crystal; space group; system; theory; remark; result; measured
Br6CeLa; No. 174; -; r2SCAN; -; highest spin magnetic moment among all atomic sites 0.962 μB; -
CdMnCl4; -; sheet; HSE06; -; highest spin magnetic moment among all atomic sites 4.570 μB; -
Pb2FeTaO6; Fm-3m; +3% uniaxial strain along [111]; r2SCAN; not the ground state; "highest spin magnetic moment among all atomic sites 3.972 μB; strain energy per atom 8.138 meV/atom; uniaxial tensile stress (negative in compression) 6.707 GPa"; unstrained Pb2FeTaO6 (alloy, R3m): ordered moment = 3.08 μB (for Fe, 10 K, neutron powder diffraction)
MnVO3; R-3; at 6 GPa; HSEsol; -; highest spin magnetic moment among all atomic sites 3.959 μB; -
MnO4TiTl; No. 62; -; PBE+U; -; highest spin magnetic moment among all atomic sites 3.870 μB; -
Li3Ni2O6Sb; No. 12; constrained to the Li3Zn2SbO6 lattice; LDA; -; highest spin magnetic moment among all atomic sites 1.483 μB; Li3Ni2O6Sb (C2/m): ordered moment = 1.62 μB (for Ni, at a low temperature, by neutron diffraction, on a powder)
S4SnV; No. 156; -2.25% (0001) biaxial strain, out-of-plane dimension fixed; r2SCAN; -; highest spin magnetic moment among all atomic sites 1.247 μB; -
FeNa3O4Rb2; No. 72; -; r2SCAN; -; highest spin magnetic moment among all atomic sites 3.900 μB; -
BiFe2O6Ti; No. 146; -; PBE+U; not the ground state; highest spin magnetic moment among all atomic sites 4.138 μB; -
AgMn4O8; No. 166; +0.8% axial strain in the [11-20] direction; PBEsol; -; "highest spin magnetic moment among all atomic sites 2.615 μB; strain energy per atom 0.481 meV/atom; uniaxial tensile stress (negative in compression) 1.796 GPa"; -
CrO4W; No. 113; +3% (110) biaxial strain, out-of-plane dimension fixed; r2SCAN; -; highest spin magnetic moment among all atomic sites 2.428 μB; -
Bi2MnTe4; -; freestanding sheet; r2SCAN; -; highest spin magnetic moment among all atomic sites 4.283 μB; -
CFeLiO4; No. 62; -; r2SCAN; -; highest spin magnetic moment among all atomic sites 4.110 μB; -
CdCl2-type nickel chloride; No. 166; biaxially strained by -2% in the (0001) plane; TASK; -; highest spin magnetic moment among all atomic sites 1.621 μB; unstrained NiCl2 (CdCl2 type, R-3m): ordered moment = 2.11 μB (for Ni)
BiMn2O7V; No. 8; biaxially strained by +2% in the (001) plane; WC; -; highest spin magnetic moment among all atomic sites 3.546 μB; -
Ni6O8Pb; No. 87; -; PBE+U; -; highest spin magnetic moment among all atomic sites 1.740 μB; -